Computed values

Q: What does DFT-r2SCAN give for Pt2Pb5 (space group R-3m) (in the unit cell of Pt2Sn5)?
A: The density of states within about 0.2 eV of the Fermi energy is 0.406 states/eV per atom, the Hill shear modulus is 25.94 GPa, the Hill-averaged Young's modulus is 72.87 GPa, the elastic stiffness c11 is 158.6 GPa, the elastic stiffness c12 is 116.0 GPa and the elastic stiffness c13 is 108.1 GPa.

Task: estimate the DFT-r2SCAN result for MoP2 (space group Cmc2_1) (under biaxial strain of -0.8% in the (001) plane).
Answer: density of states within about 0.2 eV of the Fermi energy 0.152 states/eV per atom, energy difference ΔE with respect to the unstrained lattice 2.247 meV/atom and direction-averaged in-plane stress σ_ip (positive for tension) -3.149 GPa

Q: What does DFT-r2SCAN give for MgAuSb (space group F-43m) (under biaxial strain of +1% in the (001) plane)?
A: The density of states within about 0.2 eV of the Fermi energy is 0.140 states/eV per atom, the energy difference ΔE with respect to the unstrained lattice is 1.285 meV/atom and the direction-averaged in-plane stress σ_ip (positive for tension) is 0.864 GPa.

Q: What does DFT-PBEsol give for BaNiSnGe2 (space group I4mm)?
A: The density of states within about 0.2 eV of the Fermi energy is 0.384 states/eV per atom.

Q: What does WC give for Hf3Ga2 (space group P4/mbm) (under biaxial strain of +3% in the (001) plane)?
A: The density of states within about 0.2 eV of the Fermi energy is 0.936 states/eV per atom.

Q: What does DFT-HSE06 give for WC-type TaN (+4.5% shear deformation between [1-100] and [11-20])?
A: The density of states within about 0.2 eV of the Fermi energy is 0.013 states/eV per atom, the energy difference ΔE with respect to the unstrained lattice is 17.07 meV/atom and the shear stress is 11.71 GPa.

Q: What does DFT-r2SCAN give for FeCo2Sn (space group P4/mmm) (+0.8% biaxial strain in the (001) plane)?
A: The density of states within about 0.2 eV of the Fermi energy is 0.226 states/eV per atom, the average electron speed at the Fermi level is 6.862 10⁵ m/s, the spin polarization near E_F is 27.82 %, the maximum local spin moment is 3.171 μB, the energy difference ΔE with respect to the unstrained lattice is 1.226 meV/atom and the direction-averaged in-plane stress σ_ip (positive for tension) is 1.947 GPa.

Q: What does DFT-r2SCAN give for Zr3MoRu2Si3 (space group Amm2) (uniaxial ε_[001] = -1.5%, ε_⊥ = 0) (remark: doubtful: the average over energy may be far from the value at the Fermi level itself, and can even change the other way)?
A: The density of states within about 0.2 eV of the Fermi energy is 0.324 states/eV per atom.

Task: estimate the DFT-PBEsol result for Al3Cu4 (space group I4/mmm) (uniaxial ε_[001] = +1%, ε_⊥ = 0).
Answer: density of states within about 0.2 eV of the Fermi energy 0.195 states/eV per atom and energy difference ΔE with respect to the unstrained lattice 0.563 meV/atom

Task: estimate the DFT-HSE06 result for SrAgO2 (space group Cmmm).
Answer: density of states within about 0.2 eV of the Fermi energy 0.069 states/eV per atom

Task: estimate the EV93 result for AuAgBr5 (space group C2/m) (under biaxial strain of +0.8% in the (100) plane).
Answer: density of states within about 0.2 eV of the Fermi energy 0.350 states/eV per atom

Task: estimate the DFT-HSE06 result for SrCaAu2Ga2 (space group P-3m1) (under uniaxial strain of -1% in the [0001] direction) (remark: doubtful: the k-mesh, or the interpolation on it, may be too coarse).
Answer: density of states within about 0.2 eV of the Fermi energy 0.399 states/eV per atom

Task: estimate the AM05 result for Hf5Cd4Al (space group P4/mmm) (+1.5% biaxial strain in the (001) plane).
Answer: density of states within about 0.2 eV of the Fermi energy 0.922 states/eV per atom

Task: estimate the WC result for ZrNbPd2Si4 (space group Pm).
Answer: density of states within about 0.2 eV of the Fermi energy 0.380 states/eV per atom

Q: What does DFT-r2SCAN give for MnGa4 (space group Im-3m) (under biaxial strain of +1% in the (110) plane) (remark: not the ground state)?
A: The density of states within about 0.2 eV of the Fermi energy is 0.286 states/eV per atom, the spin polarization near E_F is 70.05 %, the maximum local spin moment is 1.178 μB, the orbital magnetic moment of the most magnetic element is -0.005 μB, the energy difference ΔE with respect to the unstrained lattice is 2.174 meV/atom and the direction-averaged in-plane stress σ_ip (positive for tension) is 2.032 GPa.
Experimentally, unstrained MnGa4 (cubic PtHg4 type, Im-3m) has an ordered moment of 0.8 μB (for Mn, 1.5 K, neutron powder diffraction).

Task: estimate the TPSS result for HfTiSiGe (space group P2_1/m).
Answer: density of states within about 0.2 eV of the Fermi energy 0.389 states/eV per atom

Task: estimate the DFT-r2SCAN result for A15 V3Ge (+1.12% shear deformation between [001] and [110]).
Answer: density of states within about 0.2 eV of the Fermi energy 1.409 states/eV per atom, energy difference ΔE with respect to the unstrained lattice 0.187 meV/atom and shear stress 0.489 GPa

Q: What does DFT-HSE06 give for BaMoSe3 (space group Pm-3m)?
A: The density of states within about 0.2 eV of the Fermi energy is 0.551 states/eV per atom.

Task: estimate the DFT-PBEsol result for Ta4AuC2As (space group P-6m2) (under biaxial strain of +0.8% in the (0001) plane).
Answer: density of states within about 0.2 eV of the Fermi energy 0.346 states/eV per atom, energy difference ΔE with respect to the unstrained lattice 1.623 meV/atom and direction-averaged in-plane stress σ_ip (positive for tension) 2.667 GPa

Q: What does DFT-r2SCAN give for CoAg4Cu3 (space group P3m1)?
A: The density of states within about 0.2 eV of the Fermi energy is 0.382 states/eV per atom, the spin polarization near E_F is -27.73 % and the maximum local spin moment is 2.061 μB.

Task: estimate the r2SCAN+SOC result for Nb3Ta2W3 (space group Immm).
Answer: density of states within about 0.2 eV of the Fermi energy 0.830 states/eV per atom

Q: What does DFT-r2SCAN give for CdI2-type TiTe2?
A: The density of states within about 0.2 eV of the Fermi energy is 0.421 states/eV per atom and the average electron speed at the Fermi level is 4.036 10⁵ m/s.

Task: estimate the DFT-PBEsol result for Ba2SnBi5 (space group I4mm) (in the unit cell of Ba2AlBi5).
Answer: density of states within about 0.2 eV of the Fermi energy 0.456 states/eV per atom, Hill shear modulus 18.90 GPa, Hill-averaged Young's modulus 48.83 GPa, elastic stiffness c11 81.57 GPa, elastic stiffness c12 24.71 GPa and elastic stiffness c13 26.84 GPa

Q: What does DFT-r2SCAN give for EuSrTi2O6 (space group I-42m) (at 6 gigapascals)?
A: The density of states within about 0.2 eV of the Fermi energy is 0.670 states/eV per atom, the spin polarization near E_F is 83.45 % and the maximum local spin moment is 6.376 μB.

Q: What does r2SCAN-L give for Ta7Co (space group Pm-3)?
A: The density of states within about 0.2 eV of the Fermi energy is 0.979 states/eV per atom.

Task: estimate the r2SCAN+rVV10 result for Mn3Fe2Co2 (space group R3m) (+1% equibiaxial strain in (0001), other strain components zero).
Answer: density of states within about 0.2 eV of the Fermi energy 1.454 states/eV per atom

Q: What does DFT-PBEsol give for RhAg3Cu4 (space group P2/m)?
A: The density of states within about 0.2 eV of the Fermi energy is 0.464 states/eV per atom.

Q: What does DFT-r2SCAN give for MnGe2 (space group C2/m)?
A: The density of states within about 0.2 eV of the Fermi energy is 0.376 states/eV per atom, the spin polarization near E_F is -40.70 % and the maximum local spin moment is 1.036 μB.

Task: estimate the DFT (LDA) result for TiCuAl2 (space group P4/mmm) (in the unit cell of TiPtAl2).
Answer: density of states within about 0.2 eV of the Fermi energy 0.562 states/eV per atom and average electron speed at the Fermi level 4.000 10⁵ m/s

Task: estimate the DFT-PBEsol result for Ti2NbN3 (space group Immm).
Answer: density of states within about 0.2 eV of the Fermi energy 0.420 states/eV per atom

Task: estimate the DFT-r2SCAN result for TiNbNi2Zn2 (space group P-3m1) (-1.5% biaxial strain in the (0001) plane).
Answer: density of states within about 0.2 eV of the Fermi energy 0.449 states/eV per atom, energy difference ΔE with respect to the unstrained lattice 7.496 meV/atom and direction-averaged in-plane stress σ_ip (positive for tension) -5.737 GPa

Task: estimate the v2-sregTM result for In2AlP3 (space group C2/m) (remark: doubtful).
Answer: density of states within about 0.2 eV of the Fermi energy 0.307 states/eV per atom